DFT results

- NaCd2AlTe4 in I-42m: DFT-LDA hole eff. mass (directional harmonic avg.) 0.269 mₑ
- Fe3Co3Ni in I4mm, +1.2% biaxial strain in the (110) plane: r2SCAN meta-GGA lattice constant a 2.473 angstrom, c-axis length 25.81 angstrom, D_calc 8.486 g/cm³, average distance from each atom to its closest neighbor 2.463 angstrom, minimum first-shell distance around Fe 2.473 angstrom, first-shell Fe bond distance (max.) 2.662 angstrom
- AuZrPO5 in C2/c, No. 15, on the lattice of AgZrPO5: r2SCAN meta-GGA (remark: doubtful) hole eff. mass (directional harmonic avg.) 3.398 mₑ
- In2TaNbO8 in P2, No. 3, -2.4% biaxial strain in the (010) plane: HSE06@PBE calculated VBM–CBM gap 5.40 eV
- ordered In0.8Al0.2As in Cm, No. 8, +0.75% biaxial strain in the (100) plane: r2SCAN meta-GGA ΔE vs. the undeformed cell 1.091 meV atom⁻¹, mean in-plane stress σ_∥ (positive = tensile) 0.867 GPa
- Mo2Cr3C2 in C2/m, No. 12, +2.4% uniaxial strain along [100], other dimensions held: r2SCAN meta-GGA (remark: doubtful: the average over energy may be far from the value at the Fermi level itself, and can even change the other way) electronic density of states near the Fermi level (within about 0.2 eV) 0.659 states/eV per atom
- LaScP2 in R-3m, No. 166: r2SCAN meta-GGA volume per atom 23.1 A^3/atom
- CN in Pnnm, No. 58, at 16 GPa: HSE06+BSE 589 nm refractive index with excitonic contributions included 2.280 [lab value: CN (Pbca): refractive index = 1.462 (film, at 670 nm, 100 K, two-laser interferometry)]
- C28H12F4N4O2S2 in P-1, No. 2, at 3 GPa: r²SCAN+D4 volume per atom 9.6 A^3/atom [lab value: C28H12F4N4O2S2 (P-1) at ambient pressure: volume = 11.58 Å³/atom (298 K, diffraction)]
- C30H18 in P21/c, No. 14, at 2 GPa: HSE06+D3 conduction-band effective mass 1.70 mₑ
- B20 CoSi in P213, -3% biaxial strain in the (110) plane: GFN1-xTB (tight binding) volume per atom 11.2 A^3/atom
- Pd5In in Cmmm, No. 65, +1.2% shear strain between [010] and [100]: DFT (PBEsol) electronic density of states near the Fermi level (within about 0.2 eV) 0.915 states/eV per atom, ΔE vs. the undeformed cell 0.598 meV atom⁻¹, shear stress component 1.042 GPa
- ordered In0.75Ga0.25Sb in I212121, No. 24: HSE06 hybrid DFT (remark: doubtful: it includes the strain energy of another functional's geometry) relative energy vs. P-4m2 ordering -4.630 meV atom⁻¹
- Nb2MoRu4Ag in P4/mmm, No. 123: MACE-MPA-0 (machine-learned potential) (remark: doubtful: it relaxed to a cell whose proportions differ from the given one's by over 8%) stiffness matrix element C44 96.60 GPa, Voigt-Reuss-Hill Poisson ratio ν_VRH 0.366, polycrystalline longitudinal sound velocity 5.650 km/s, v_t (polycrystal) 2.597 km/s, Debye temperature (elastic) 348.6 K
- HMnOI in Pmc21, No. 26, -1% biaxial strain in the (010) plane: CHGNet 0.3.0 (machine-learned potential) ΔE vs. the undeformed cell 0.402 meV atom⁻¹, mean in-plane stress σ_∥ (positive = tensile) -0.318 GPa
- Ta2IrGe2 in P4/mbm, No. 127: SCAN electronic density of states near the Fermi level (within about 0.2 eV) 0.767 states/eV per atom
- NbO in Pm-3m, No. 221, +2.25% shear strain between [001] and [110]: PBEsol+DMFT calculated VBM–CBM gap 0.00 eV [lab value: unstrained NbO (Pm-3m): band gap = 0 eV (a metal, no gap)]
- Ag3Rh3Ir6Al4 in Cm: vdW-DF2 electronic density of states near the Fermi level (within about 0.4 eV) 0.858 states/eV per atom
- Ag8Ni in I4/mmm, No. 139: DFT (PBEsol) electronic density of states near the Fermi level (within about 0.2 eV) 0.335 states/eV per atom, Hill-averaged shear modulus G_H 38.67 GPa, E_Hill 105.3 GPa, stiffness matrix element C11 186.0 GPa, stiffness matrix element C12 78.67 GPa, stiffness matrix element C13 115.1 GPa
- K2MoOCl5 in I4mm, No. 107, -3% uniaxial strain along [100]: HSE06 hybrid DFT magnetization M 0.11 μ_B/atom
- NaCuCdS2 in P3m1, at 6 GPa: TASK conduction-band effective mass 0.28 mₑ
- NbPt4S6Se4 in P3m1, No. 156: DFT-LDA (remark: doubtful: it includes the strain energy of another functional's geometry) heat of formation -0.62 eV/atom
- PbNi2Br6 in P-31m, No. 162: r²SCAN+rVV10 heat of formation -0.95 eV/atom
- VCu3 in P63/mmc, No. 194, on the lattice of VPd3: HSE06 hybrid DFT magnetization M 0.76 μ_B/atom
- C6H11NO2 in P-1: r²SCAN+D3(BJ) volume per atom 7.5 A^3/atom [lab value: volume = 8.07 Å³/atom (293 K, diffraction)]
- V2WMn2 in R-3m, No. 166: HSE06 hybrid DFT (remark: doubtful: a missing or small moment may come from starting with too little spin, or none) heat of formation 0.68 eV/atom
- Zn2SbTi3O8 in R-3m, No. 166: DFT (PBEsol) electronic density of states near the Fermi level (within about 0.4 eV) 0.352 states/eV per atom
- GeH2ClI in Pna21, No. 33: rVV10 volume per atom 23.1 A^3/atom
- Fe2P2O7 in P21/c, No. 14: TASK largest local magnetic moment (spin contribution) 3.775 Bohr magnetons
- Pd3Ag2 in P4/mmm, -1% biaxial strain in the (001) plane: DFT (PBEsol) electronic density of states near the Fermi level (within about 0.2 eV) 0.808 states/eV per atom, ΔE vs. the undeformed cell 1.280 meV atom⁻¹, mean in-plane stress σ_∥ (positive = tensile) -1.633 GPa
- WCoNi6 in P4/mmm, No. 123: EAM (force field) lowest q = 0 optical phonon frequency ν_opt (minus sign if imaginary) 128.1 cm^-1
- In2Ga3Al3P8 in P3m1, No. 156: PET-OMat-S (machine-learned potential) Hill-averaged shear modulus G_H 41.44 GPa, E_Hill 104.3 GPa, stiffness matrix element C11 129.5 GPa, stiffness matrix element C12 47.74 GPa, stiffness matrix element C13 34.18 GPa, stiffness matrix element C33 156.2 GPa